BeZn4Se5 [I-4]
functional: MACE-MPA-0 (machine-learned potential)
volume: 22.4 Å³ per atom

ScPt2 [#139]
functional: r2SCAN+D3(BJ)+SOC
volume: 16.6 Å³ per atom

beryllium sulfide [#136], +1.5% biaxial strain in the (001) plane
functional: PET-MAD-S 1.6 (machine-learned potential)
volume: 15.4 Å³ per atom

TiAuZn2 [#123]
functional: SevenNet-0 (machine-learned potential)
volume: 15.9 Å³ per atom

PdAuO2 [#10]
functional: PBEsol
volume: 13.5 Å³ per atom

Zr2Ru3In [#123]
functional: r2SCAN
volume: 17.0 Å³ per atom

CsAg2YCl6 [#148]
functional: r2SCAN
volume: 33.5 Å³ per atom

GeAs2Te4 [#166]
functional: r2SCAN+rVV10
volume: 27.7 Å³ per atom

Sn4PbS2Se3 [#44]
functional: r2SCAN
volume: 27.1 Å³ per atom

RbCa2Cl5 [#71], at 3 GPa
functional: PET-MAD-S 1.6+D3(BJ) (machine-learned potential)
volume: 24.4 Å³ per atom

RbCdSbBr2Cl4 [#5]
functional: PBEsol
volume: 33.8 Å³ per atom

Th3Se3H3IBr2 [Cm]
functional: r2SCAN+D3(BJ)
volume: 25.1 Å³ per atom

YNiZnSi2 [#119]
functional: MACE-MPA-0 (machine-learned potential)
volume: 16.0 Å³ per atom

BaEu5Ca2Mg4 [#139]
functional: PBEsol
volume: 35.1 Å³ per atom

ordered Sn0.5Si0.5O2 [#82]
functional: LDA
volume: 17.2 Å³ per atom

SrAuSb [#38]
functional: PET-OMAD-S (machine-learned potential)
volume: 27.6 Å³ per atom
lab value: SrAuSb (P63/mmc): volume = 27.40 Å³/atom (diffraction)

Pt2IBr3 [P1], -3% biaxial strain in the (001) plane
functional: PET-MAD-S 1.6 (machine-learned potential)
volume: 29.5 Å³ per atom

Ge5Sn [#164]
functional: r2SCAN+rVV10
volume: 24.5 Å³ per atom

RbLaSnBr6 [#149], -1% biaxial strain in the (11-20) plane
functional: PBEsol
volume: 40.3 Å³ per atom

Cu3SbTe4 [#121]
functional: PET-OMAD-S (machine-learned potential)
volume: 27.4 Å³ per atom

MgGeSe2 [#186]
functional: rVV10
volume: 26.9 Å³ per atom

TiSe2 [P42/mnm]
functional: r2SCAN+rVV10
volume: 22.5 Å³ per atom
lab value: TiSe2 (P-3m1): volume = 21.60 Å³/atom (diffraction)

indium antimonate [#82]
functional: r2SCAN
remark: doubtful: it relaxed to a cell whose proportions differ from the given one's by over 8%
volume: 22.2 Å³ per atom

zinc-blende beryllium selenide, -0.8% biaxial strain in the (110) plane
functional: PBEsol
volume: 16.7 Å³ per atom